With HSE06, we obtain for substitutional As on the Se site (As(Se)) (site 2 of 7) in Be3Cd2Se7Zn2 in Cm (1/21 substitution) (remark: doubtful: the run may have ended in a false, metastable or unconverged electronic or spin state) a calculated largest eigenvalue gap in the neighborhood of the Fermi level of 2.154 eV.
With HSE06, we obtain for a neutral Al-on-Sc antisite defect (Al(Sc)) (site 2 of 2) in Al2N6Sc3Y in C2/m (simulation box of 36 atoms) a calculated largest eigenvalue gap in the neighborhood of the Fermi level of 1.566 eV and a calculated occupied-unoccupied gap of 1.566 eV.
With PBE0, we obtain for substitutional H on the O site (H(O)) (site 2 of 4) in CuO4Se in P-1 (1/24 substitution) a calculated largest eigenvalue gap in the neighborhood of the Fermi level of 3.639 eV, a calculated occupied-unoccupied gap of 3.639 eV, a net spin magnetization integrated over the cell of 5 μB and a highest spin moment of any atom of 0.783 μB.
With SCAN+rVV10, we obtain for a neutral F interstitial in Ag5InF8 in I-4 (28-atom cell) a calculated largest eigenvalue gap in the neighborhood of the Fermi level of 0.526 eV and a calculated occupied-unoccupied gap of 0.158 eV.
Measurements on undoped Mg3N2 (Ia-3) find a band gap of 2.8 eV. Calculations on P substituting for N (6-fold site) in Mg3N2 in P63/mmc (1 in 28) with M11 yield a calculated largest eigenvalue gap in the neighborhood of the Fermi level of 7.846 eV and a calculated occupied-unoccupied gap of 7.846 eV.
With HSE06, we obtain for substitutional O on the N site (O(N)) (site 6 of 6) in GaIn5N6 in Cm (dopant: O, 5.56%) a calculated largest eigenvalue gap in the neighborhood of the Fermi level of 0.660 eV and a calculated occupied-unoccupied gap of 0.000 eV.
In experiments on undoped CdSnP2 (chalcopyrite, I-42d), the band gap is 1.17 eV (298 K, direct). Calculations on Se substituting for Sn in chalcopyrite CdSnP2 in I-42d (1 in 8) with LDA yield a calculated largest eigenvalue gap in the neighborhood of the Fermi level of 0.318 eV and a calculated occupied-unoccupied gap of 0.318 eV.
With r2SCAN+D3(BJ)-ATM, we obtain for substitutional Te on the S site (Te(S)) in AsFrNa2S4 in I-42m (1/16 substitution) a calculated largest eigenvalue gap in the neighborhood of the Fermi level of 2.083 eV and a calculated occupied-unoccupied gap of 2.083 eV.